Formula & Symmetry & Functional & Mean atomic volume [Å³ per atom] & experiment \\
\hline
monoclinic Ba2GeSe2Te2 & P2_1/m & MACE-MPA-0 (machine-learned potential) & 35.2 & volume 33.13 Å³/atom (diffraction) \\
cubic Pb3K & Pm-3m & DFT (PBE) & 32.8 & - \\
rhombohedral Sb2SeTe2 & R3m & PET-OMAD-S+D3(BJ) (machine-learned potential) & 27.8 & Sb2SeTe2 (R-3m): volume 30.32 Å³/atom (302 K, diffraction) \\
rhombohedral AlInP2 & R3m & PET-OMAD-S (machine-learned potential) & 22.8 & - \\
trigonal GeSi2C2Sn & P3m1 & DFT (PBEsol) & 15.4 & - \\
cubic CoAl3 & Pm-3m & SevenNet-0 (machine-learned potential) & 13.8 & - \\
orthorhombic CsPbBr3 & Pnma & PBEsol+D3 & 36.2 & volume 39.83 Å³/atom (diffraction) \\
monoclinic In5AlPAs5 & Pm & PET-MAD-S 1.6 (machine-learned potential) & 26.9 & - \\
tetragonal InSc2YN4 & I-4m2 & DFT (PBEsol) & 12.3 & - \\
orthorhombic AlRe2B2 & Cmmm & DFT (r2SCAN) & 10.6 & - \\
rhombohedral Ir3La & R-3m & DFT (r2SCAN) & 18.6 & - \\
monoclinic zirconium(IV) silicate & C2 & rigid-ion Morse (force field) & 24.4 & ZrSiO4 (I41/amd): volume 10.99 Å³/atom (diffraction) \\
ThRu2Ge2 & I4/mmm & DFT (PBEsol) & 17.8 & - \\
monoclinic GeCSi6 & Pm & revPBE & 18.2 & - \\
monoclinic NbBiS2Se2 & Pm & PET-OMat-S+D3(BJ) (machine-learned potential) & 24.5 & - \\
InAl2Ga3N6 & Pm & DFT (PBE) & 12.0 & - \\
orthorhombic Mo2W3 & Fmmm & DFT (PBEsol) & 15.6 & - \\
Rb2SiBrI5 & I4mm & DFT (PBEsol) & 37.7 & - \\
rhombohedral moly disulfide & - & PET-OMat-S+D3(BJ) (machine-learned potential) & 17.5 & volume 17.68 Å³/atom (diffraction) \\
tetragonal TiHf2SiO8 & I-4m2 & MACE-MPA-0 (machine-learned potential) & 11.7 & - \\
CdZnSSe & P3m1 & DFT (PBE) & 24.7 & - \\
tetragonal AlZr2N3 & I4/mmm & DFT (PBEsol) & 10.9 & - \\
L12 FeNi3 & Pm-3m & SevenNet-l3i5 (machine-learned potential) & 11.1 & volume 11.14 Å³/atom (diffraction) \\
trigonal Hf2ScC3 & P-3m1 & DFT (PBEsol) & 12.3 & - \\